Simulation summary

Q: What does HSE06 give for Pd<sub>2</sub>OCl<sub>2</sub> (space group #141)?
A: The theoretical smallest valence-to-conduction band separation at the same k-point is 2.74 eV, the crystallographic density D<sub>x</sub> is 4.93 g/cm^3 and the signed distance to the hull of all other phases (positive above) is 8 meV/atom.

Q: What does r²SCAN give for Y<sub>2</sub>Co<sub>3</sub>Ru (space group #166)?
A: The maximum local magnetic moment is 1.68 μ_B, the saturation magnetic polarisation J<sub>s</sub> is 0.53 T and the Fermi-level spin polarization magnitude is 34 %.

Q: What does HSE06 give for InTaO3 (space group C2/m)?
A: The ΔH<sub>f</sub> is -2.28 eV/atom.

Q: What does r²SCAN+rVV10 give for Sc<sub>5</sub>SbTe<sub>4</sub> (space group #166)?
A: The V/N is 25.4 Å³/atom.

Q: What does r²SCAN+rVV10 give for A15 Zr<sub>3</sub>Au (space group #223)?
A: The bulk modulus is 128 GPa.

Q: What does HSE06+D3 give for InSbS3 (space group Pnma)?
A: The V/N is 22.5 Å³/atom.

Task: estimate the an independent-particle absorption spectrum (r²SCAN+rVV10, shifted to G0W0's gap) result for Mg<sub>3</sub>SeS<sub>2</sub> (space group #71).
Answer: Abbe number V<sub>d</sub> 30.2, static birefringence Δn (IPA) 0.001, difference in optical absorption threshold between polarizations 0.18 eV, long-wavelength refractive index (IPA) 2.19, high-frequency dielectric constant ε<sub>∞</sub> in the independent-particle approximation 4.79 and theoretical optical absorption edge minus bandgap 1.19 eV

Q: What does HSE06 give for Ra<sub>4</sub>OF<sub>6</sub> (space group #137)?
A: The theoretical electronic band gap is 4.16 eV.

Task: estimate the PBEsol result for the (001) facet of Zr<sub>5</sub>AlSn<sub>2</sub> (space group #140).
Answer: surface energy σ 1.75 J m⁻²

Q: What does HSE06 give for HfNb2O7 (space group Pa-3)?
A: The magnetic moment is 0.00 Bohr magnetons per atom.

Q: What does HSE06 give for HgZn2Se3 (space group Imm2)?
A: The theoretical electronic band gap is 1.36 eV.

Q: What does optB86b-vdW give for TeI<sub>3</sub>Cl (space group #31)?
A: The crystallographic density D<sub>x</sub> is 4.64 g/cm^3 and the signed distance to the hull of all other phases (positive above) is 46 meV/atom.

Q: What does r²SCAN give for TaPd<sub>3</sub> (space group #221)?
A: The crystallographic density D<sub>x</sub> is 13.57 g/cm^3, the signed distance to the hull of all other phases (positive above) is 187 meV/atom, the atomization energy per atom is 5.34 eV/atom and the density of states at the Fermi level is 1.27 per eV per atom.

In experiments on AlSb (F-43m), the highest zone-centre phonon is 319 cm⁻¹ (infrared reststrahlen reflectivity).
Q: What does a learned potential, harmonic, on a structure that the potential relaxed and DFT didn't give for AlSb?
A: The minimum optical mode frequency at Γ from a machine-learning force field (MLFF, imaginary modes negative) is 325 cm⁻¹, the highest zone-centre mode wavenumber from an ML force field neglecting LO/TO splitting is 325 cm⁻¹, the lowest vibrational wavenumber among modes that double the unit cell (machine-learned force field, negative when imaginary) is 53 cm⁻¹, the largest imaginary phonon frequency from a machine-learning potential (given as negative, 0 if none) is 0 cm⁻¹, the maximum phonon frequency (machine-learning potential) is 350 cm⁻¹ and the mean phonon frequency ⟨ω⟩ (MLIP) is 203 cm⁻¹.

Q: What does r²SCAN give for the (100) facet of Cu<sub>2</sub>ZnSiTe<sub>2</sub>S<sub>2</sub> (space group #5)?
A: The VBM depth below vacuum is 4.74 eV.

Task: estimate the r²SCAN result for the (101) facet of Ti<sub>5</sub>InSb<sub>2</sub> (space group #140).
Answer: surface energy σ 1.42 J m⁻²

Q: What does rev-vdW-DF2 give for Pr3Nd2N4 (space group P-3m1)?
A: The ΔH<sub>f</sub> is -1.32 eV/atom.

Task: estimate the PBEsol result for Ti<sub>3</sub>N<sub>2</sub> (space group #167).
Answer: ΔH<sub>f</sub> -1.63 eV/atom

Q: What does r²SCAN give for TaIBr<sub>4</sub> (space group #59)?
A: The magnetic moment is 0.00 Bohr magnetons per atom.

Q: What does Ziman's formula (on r²SCAN's electron-phonon coupling, with PBEsol's spin-orbit correction) give for Ni<sub>4</sub>InSb (space group #63)?
A: The phonon-limited TCR at 300 K (r2SCAN, including any SOC correction) is 0.361 % per K.

Task: estimate the G0W0 from r²SCAN (with r²SCAN's spin-orbit coupling added) result for AgMg<sub>2</sub>GaS<sub>4</sub> (space group #121).
Answer: theoretical direct QP gap (G₀W₀+SOC) 3.81 eV and theoretical ΔE<sub>g</sub> (direct minus fundamental, SOC-corrected G0W0) 0.10 eV

Q: What does r²SCAN+rVV10 give for ScInTe<sub>3</sub> (space group #160)?
A: The static ε<sub>r</sub> is 14.7.

Task: estimate the r²SCAN result for the (11-20) surface of PrPd2Ga3 (space group P6/mmm).
Answer: surface energy σ 1.20 J m⁻²

Task: estimate the r²SCAN+rVV10 result for BiZr2O2 (space group I4/mmm).
Answer: V/N 16.1 Å³/atom